Simulation summary

At the PBEsol level, ordered Ge0.75Si0.25 [P21/m, #11] shows a volume per atom of 22.1 Å^3/atom. At the r2SCAN+D3(BJ) level, TiMoS4 [P-6m2, #187] ((0001) plane strained biaxially by +3%) shows a volume per atom of 19.3 Å^3/atom. According to PBEsol, LiGaNb2O6 [Pmm2, #25] (8 GPa) has a volume per atom of 10.9 Å^3/atom. At the LDA level, V6PN2 [P-31c, #163] shows a volume per atom of 11.2 Å^3/atom. According to PBEsol, TiTaGe2 [Pmm2] has a volume per atom of 16.1 Å^3/atom. At the SevenNet-0 (machine-learned potential) level, MgCNi3 [Pm-3m] (at 9 GPa) shows a volume per atom of 10.5 Å^3/atom. According to revTPSS, TaNbTiN3 [P-6m2, #187] (+1% [11-20] uniaxial strain) has a volume per atom of 10.4 Å^3/atom. At the PBEsol+D3 level, Rb4HCl3 [P4/mmm] shows a volume per atom of 33.7 Å^3/atom. According to PBEsol, Ti3Pt3Ge2Si [C2221, #20] has a volume per atom of 17.2 Å^3/atom. At the PBE+D3(BJ) level, 1T-HfS2 [P-3m1] shows a volume per atom of 21.6 Å^3/atom. At the rVV10 level, cobalt chloride (CoCl2) [C2/m, #12] shows a volume per atom of 20.7 Å^3/atom. Experimentally, CoCl2 (R-3m) has a volume of 21.09 Å³/atom (diffraction). According to PBEsol, RbLaSn2O6 [I-42m, #121] has a volume per atom of 13.5 Å^3/atom. At the PBE level, Pb2HfGeN4 [Cm, #8] shows a volume per atom of 16.8 Å^3/atom. At the PBEsol+D3(BJ) level, BiSbSeTe2 [C2/m, #12] (C2/m configuration, 67% heteroatomic pairs) shows a volume per atom of 29.1 Å^3/atom. According to PET-OMAD-S (machine-learned potential), Mg3S2Te [P3m1, #156] has a volume per atom of 25.8 Å^3/atom. At the PBEsol level, AgInSTe [I212121, #24] (-2.25% [010] uniaxial strain) shows a volume per atom of 28.0 Å^3/atom. According to PBE, rock salt vanadium carbide [Fm-3m, #225] has a volume per atom of 9.0 Å^3/atom. Measurements on it find a volume of 9.14 Å³/atom (diffraction). According to r²SCAN, Pb2Ge5Si5 [P3m1] (+0.8% biaxial strain in the (0001) plane) has a volume per atom of 24.5 Å^3/atom. At the LDA level, strontium aluminum niobate (Sr2AlNbO6) [P4/mmm, #123] ((001) plane strained biaxially by -0.8%) shows a volume per atom of 11.5 Å^3/atom. At the vdW-DF-cx level, α-PbO [P4/nmm] shows a volume per atom of 20.4 Å^3/atom. Experiment gives it a volume of 19.67 Å³/atom (182 K, diffraction). According to r²SCAN, Pt3PdGeSi3 [Pm] (+2% uniaxial strain along [010]) has a volume per atom of 15.5 Å^3/atom. According to PET-OMAD-S (machine-learned potential), TaHf4C2N3 [R-3m, #166] ((0001) plane strained biaxially by +2.4%) has a volume per atom of 11.8 Å^3/atom. At the LDA level, RbMnTe2 [I-4m2, #119] ((001) plane strained biaxially by +3%) shows a volume per atom of 31.3 Å^3/atom. According to MACE-MPA-0 (machine-learned potential), Ba3BAsO3 [P63/mmc, #194] has a volume per atom of 23.2 Å^3/atom. In experiments on it, the volume is 22.50 Å³/atom (diffraction).